Within MACE-MPA-0 (machine-learned potential), PtNi3Ge2Si2 (space group Pm, #6) is found to have an isotropic shear modulus μ (Hill approximation) of 63.89 GPa, a Young's modulus E in the Hill approximation of 167.5 GPa, an isotropic Poisson ratio (VRH) of 0.311, a speed of sound (longitudinal, polycrystalline) of 5.176 km/s, an aggregate shear-wave velocity V_S of 2.713 km/s and a Debye temperature from elastic constants of 377.6 K. Within PET-OMat-S (machine-learned potential), ordered In1.75Al0.25NP (space group P3m1, #156) is found to have an E_f of -0.02 eV/atom. Ni3Cu2 (space group R-3m, #166) was studied in HISS, where its density of electronic states g(E) within roughly 0.2 eV on either side of the Fermi level equals 0.225 states/eV per atom, its electron spin polarization in an energy window around E_F equals -8.15 % and its maximum site-projected spin moment equals 1.040 μ_B. Within r2SCAN meta-GGA, BaGe3O4 (space group P-62c, #190) is found to have a hole eff. mass (directional harmonic avg.) of 0.820 m_0, an isotropic shear modulus μ (Hill approximation) of 24.50 GPa, a Young's modulus E in the Hill approximation of 62.09 GPa, an elastic modulus C11 of 50.87 GPa and an elastic modulus C12 of 32.54 GPa. Within HSE06+D3, C6H4BrNO (space group P2_1/c, #14) is found to have a computed minimum direct band gap of 4.207 eV. Within HSE12s, ZrS (zirconium monosulfide) (space group P4/nmm, #129) (+2% uniaxial strain parallel to [100]) is found to have a density of electronic states g(E) within roughly 0.2 eV on either side of the Fermi level of 0.495 states/eV per atom and a mean magnitude of the group velocity on the Fermi surface of 5.710 10⁵ m/s. ordered Zn0.6Hg0.4Se0.2Te0.8 (space group R3m, #160) was studied in SevenNet-0 (machine-learned potential) (remark: without LO-TO splitting), where its highest phonon wavenumber at q = 0 (without LO–TO splitting) equals 165 cm^-1. Ca2ZrS2Se2 (space group I4/mmm) (at 2 GPa) was studied in DFT (PBEsol), where its V/N equals 24.4 Å³ per atom. ZrMoSn2S8 (space group C2/m, #12) (-1.2% uniaxial strain parallel to [100]) was studied in r2SCAN meta-GGA, where its lattice parameter along the a axis equals 12.47 angstrom, its lattice parameter b equals 7.450 angstrom, its length of lattice vector c equals 7.130 angstrom, its ρ_calc equals 4.074 g/cm3, its mean nearest-neighbor separation equals 2.488 angstrom and its shortest Mo nearest-neighbour distance equals 2.417 angstrom. B2 NiHf (space group Pm-3m) was studied in DFT (PBEsol), where its V/N equals 15.5 Å³ per atom. TiCoCu4 (space group F-43m) was studied in r2SCAN meta-GGA (remark: doubtful), where its net magnetization equals 0.11 μ_B/atom. CrB-type scandium monosilicide (space group Cmcm, #63) (pressure: 2 GPa) was studied in DFT (PBEsol), where its density of electronic states g(E) within roughly 0.2 eV on either side of the Fermi level equals 0.516 states/eV per atom and its mean magnitude of the group velocity on the Fermi surface equals 4.318 10⁵ m/s. Ag2Sb2MnSe6 (space group C2/m, #12) was studied in HSE06 hybrid DFT, where its density of electronic states g(E) within roughly 0.4 eV on either side of the Fermi level equals 0.307 states/eV per atom, its electron spin polarization in an energy window around E_F equals 26.37 % and its maximum site-projected spin moment equals 4.490 μ_B. Nb2Cr3Mo (space group R-3m, #166) was studied in HISS, where its density of electronic states g(E) within roughly 0.2 eV on either side of the Fermi level equals 0.494 states/eV per atom. When unstrained ScCuO2 (3-layer polytype, R-3m) is measured, the optical gap is 3.88 eV (powder, UV-vis absorption spectra). Within HSE06 hybrid DFT, delafossite ScCuO2 (space group R-3m, #166) (+4.5% equibiaxial strain in (11-20)) is found to have a computed bandgap of 3.49 eV. C2H6Zn (space group P2_1/c, #14) (pressure: 3 GPa) was studied in r²SCAN+D3(BJ), where its V/N equals 7.8 Å³ per atom.